MEAM (force field) gives Pd₅Al₃ in Pbam, #55 ((010) plane strained biaxially by +3%) (remark: doubtful: the cell's symmetry or starting geometry may have kept it from a lower structure) a volume of 13.8 Å³ per atom.
PBE gives D022 VNi3 in I4/mmm (at 4 GPa) a ΔV/V of -1.783 %.
PET-OMAD-S (machine-learned potential) gives Bi₂TiAlO₆ in P4/mmm, #123 (at 3 gigapascals) a volume of 11.2 Å³ per atom.
MS2 gives YScAlN₃ in C2/m, #12 a CBM effective mass of 0.32 m_0.
PBEsol predicts that ScFe₅ in P6/mmm, #191 has a N(E) within ~0.2 eV of EF of 0.901 states/eV per atom, a DOS spin polarization near EF of 11.49 % and a maximum site-projected spin moment of 1.988 μ_B.
PBE predicts that V₂O₅ in Cmmm, #65 has a volume of 11.7 Å³ per atom. In experiments on V2O5 (Pmmn), the volume is 12.65 Å³/atom (diffraction).
MACE-MPA-0 (machine-learned potential) gives MgZn5O6 in Cm (+2.4% biaxial strain in the (001) plane) a strain energy Es of 8.783 meV per atom and an average in-plane stress (tensile positive) of 4.566 GPa.
r²SCAN gives a freestanding sheet of TiReS₂Se₂ (remark: doubtful) a work function φ of 5.87 eV.
PBE+D3(BJ) predicts that B6N5P in Amm2 has a unit-cell parameter a of 6.677 Å, a lattice parameter b of 2.608 Å, a unit-cell edge length c of 13.79 Å, a crystal density of 2.295 g/cm³ and a mean distance to the closest neighbouring atom of 1.484 Å.
PBEsol predicts that HfZrTi₂O₈ in C222, #21 (uniaxial strain ∥ [001]: +3.6%) has a calculated energy band gap of 2.15 eV.
PBEsol gives SnSi₃O₈ in P2/m, #10 (sheared by +3.6% between the [010] and [100] axes) a strain energy Es of 5.986 meV per atom and a stress in shear of 5.974 GPa.
SevenNet-l3i5 (machine-learned potential) gives In₂O₃ in P4̄m2, #115 (with the lattice vectors of Gd₂O₃) (remark: without LO-TO splitting) a maximum zone-center phonon frequency (no LO-TO splitting) of 503 1/cm. As measured, In2O3 (Ia-3) has a highest zone-centre phonon of 636 cm⁻¹ (at 10 K, by Raman spectroscopy, on a single crystal).